Computed values

Experiment gives In2O5P (P-1) a volume of 12.28 Å³/atom (diffraction). Calculations on In2O5P in P-1, #2 with r²SCAN yield a cell volume per atom of 12.5 Å³ per atom.
With GW (G0W0@r2SCAN), we obtain for MgLi2SiO4 in I-42m, #121 (start: r²SCAN) a calculated bandgap of 8.31 eV.